Simulation summary

α-disodium molybdate, -1% biaxial strain in the (001) plane by r2SCAN meta-GGA -> V/N 13.1 A^3/atom [measured: unstrained Na2MoO4 (Fd-3m): volume = 13.50 Å³/atom (298 K, diffraction)]
CuAu-I ordered GaInAs2, +0.5% biaxial strain in the (001) plane by r2SCAN meta-GGA -> V/N 25.7 A^3/atom